{"compound": "monoclinic Ca5SrBr12", "space_group": "C2/m", "method": "r2SCAN+rVV10 shifted to the HSE06 gap", "static refractive index n(0)": 1.77, "electronic part of the relative permittivity (εel)": 3.14, "n(589 nm)": 1.80, "long-wavelength birefringence": 0.032, "optical birefringence at 589 nm": 0.034, "reciprocal dispersive power": 34}
{"compound": "monoclinic YLiKF5", "space_group": "P2_1/c", "method": "r2SCAN shifted to the HSE06 gap", "static refractive index n(0)": 1.45, "electronic part of the relative permittivity (εel)": 2.09, "n(589 nm)": 1.45, "long-wavelength birefringence": 0.004, "optical birefringence at 589 nm": 0.004, "reciprocal dispersive power": 100}
{"compound": "monoclinic NpLaLi2Te4", "space_group": "P2/m", "method": "r2SCAN+rVV10 shifted to the HSE06 gap", "static refractive index n(0)": 2.78, "electronic part of the relative permittivity (εel)": 7.72, "n(589 nm)": 3.30, "long-wavelength birefringence": 0.194, "optical birefringence at 589 nm": 0.505, "photon energy hν at the 1 per micron onset of direct absorption [eV]": 1.84}
{"compound": "tetragonal GeS", "space_group": "P4/m", "observed": "GeS (Pnma): refractive index 3.5 (single crystal, 298 K, zero-frequency limit, electronic part only), electronic permittivity 14.8 (along c)", "method": "r2SCAN+rVV10 shifted to the HSE06 gap", "static refractive index n(0)": 2.82, "electronic part of the relative permittivity (εel)": 7.98, "n(589 nm)": 3.26, "long-wavelength birefringence": 0.094, "optical birefringence at 589 nm": 0.302, "photon energy hν at the 1 per micron onset of direct absorption [eV]": 2.20}
{"compound": "Na3CmI6", "space_group": "C2", "method": "r2SCAN+rVV10 shifted to the HSE06 gap", "static refractive index n(0)": 1.89, "electronic part of the relative permittivity (εel)": 3.57, "n(589 nm)": 1.94, "long-wavelength birefringence": 0.006, "optical birefringence at 589 nm": 0.007, "reciprocal dispersive power": 25}
{"compound": "ZnAt2", "space_group": "P42/nmc", "method": "r2SCAN+rVV10 shifted to the HSE06 gap", "static refractive index n(0)": 2.33, "electronic part of the relative permittivity (εel)": 5.41, "n(589 nm)": 2.52, "long-wavelength birefringence": 0.016, "optical birefringence at 589 nm": 0.026, "photon energy hν at the 1 per micron onset of direct absorption [eV]": 2.24}
{"compound": "orthorhombic PuAgFrSe3", "space_group": "Cmcm", "method": "r2SCAN+rVV10 shifted to the HSE06 gap", "static refractive index n(0)": 2.79, "electronic part of the relative permittivity (εel)": 7.76, "n(589 nm)": 2.26, "long-wavelength birefringence": 0.686, "optical birefringence at 589 nm": 0.796, "photon energy hν at the 1 per micron onset of direct absorption [eV]": 1.30}
{"compound": "monoclinic PuK2Cs2O6", "space_group": "C2/m", "method": "r2SCAN shifted to the HSE06 gap + SOC", "static refractive index n(0)": 1.83, "electronic part of the relative permittivity (εel)": 3.35, "n(589 nm)": 1.91, "long-wavelength birefringence": 0.029, "optical birefringence at 589 nm": 0.046, "photon energy hν at the 1 per micron onset of direct absorption [eV]": 2.35}